DFT results

When As2BaMn2 (I4/mmm, no. 139) is calculated with LDA (VWN), the calculated E_gap is 0.0 eV. Experiment gives it a band gap of 0.86 eV (single crystal, infrared transmission).
When C2N2 (Pbca, no. 61) (+2% biaxial strain in the (001) plane) is calculated with evGW@r²SCAN, the calculated smallest direct gap is 10.11 eV.
We ran optB88-vdW on CoCuTi2 (P4/mmm, no. 123) (on the lattice of Ti2CoAu) and found that its magnetic moment is 0.3 μ_B/atom.
When Pb5Pt2 (R-3m, no. 166) is calculated with GGA-PBEsol, the single-crystal elastic constant C33 is 78.94 GPa, the single-crystal elastic constant C44 is 25.13 GPa, the Poisson's ratio ν_H in the Hill approximation is 0.387, the longitudinal acoustic velocity (polycrystalline average) is 2.692 km/s, the S-wave velocity of the polycrystalline material is 1.157 km/s and the elastic-constant Debye temperature T_D is 130.7 K.